Calculated properties

Calculations on the (010) surface of AgSbTe2 (C2/m) (4.3 Å film) with HSE06 hybrid DFT yield a calculated smallest direct gap of 1.364 eV.

With DFT-LDA, we obtain for BaCa2P2 (P-3m1, No. 164) a calculated smallest direct gap of 1.367 eV.

Calculations on the (001) surface of ScGaO3 (C2/c) (5.3 Å film) with HSE06 hybrid DFT yield a calculated smallest direct gap of 4.794 eV.

Calculations on the (001) CsHg2GaTe4 surface (I222, No. 23) (14.1 Å film) with rMS-RPBEl yield a calculated smallest direct gap of 1.746 eV.

With HSEsol, we obtain for the (110) ScSeS surface (C2/m, No. 12) (14.5 Å film) a calculated smallest direct gap of 1.422 eV.

Calculations on the (001) CsTl4I5 surface (Immm, No. 71) (12.5 Å film) with DFT-LDA yield a calculated smallest direct gap of 2.463 eV.

With DFT (PBEsol), we obtain for the (100) PbSnS2 surface (Pmmn, No. 59) (4.1 Å film) a calculated smallest direct gap of 1.657 eV.

Calculations on the (100) surface of SrMg2Sn2 (P4/nmm) (7.1 Å film) with HSE06 hybrid DFT yield a calculated smallest direct gap of 0.544 eV.

With HSE06 hybrid DFT, we obtain for the (100) KNa2VSe4 surface (I-42m, No. 121) (11.2 Å film) a calculated smallest direct gap of 1.938 eV.

With HSE06 hybrid DFT, we obtain for NH4At (P-43m) a calculated smallest direct gap of 3.515 eV.

Calculations on the (010) Fr2Na3Br5 surface (C2/m, No. 12) (4.7 Å film) with rMS-RPBEl yield a calculated smallest direct gap of 4.412 eV.

Calculations on the (010) Ag2SnSSe2 surface (Cmc21, No. 36) (7.2 Å film) with r²SCAN+rVV10 yield a calculated smallest direct gap of 1.014 eV.

Calculations on the (11-20) surface of Hf3N4 (R-3m) (8.5 Å film) with r2SCAN meta-GGA yield a calculated smallest direct gap of 1.148 eV. When bulk Hf3N4 (I-43d) is measured, the band gap is 1.8 eV (at an unstated temperature, by x-ray absorption and emission).

With HSE06 hybrid DFT, we obtain for the (001) Ca2MgO3 surface (Immm, No. 71) (19.5 Å film) a calculated smallest direct gap of 3.119 eV.

Calculations on the (100) surface of stannite Cu2CdGeSe4 (I-42m) (14.3 Å film) with r2SCAN meta-GGA yield a calculated smallest direct gap of 0.821 eV. In the lab, bulk Cu2CdGeSe4 (I-42m) shows a band gap of 1.14 eV (powder, external quantum efficiency edge).

Calculations on the (100) Ca3HfZr2N6 surface (C2/m, No. 12) (14.1 Å film) with HSE06 hybrid DFT yield a calculated smallest direct gap of 1.526 eV.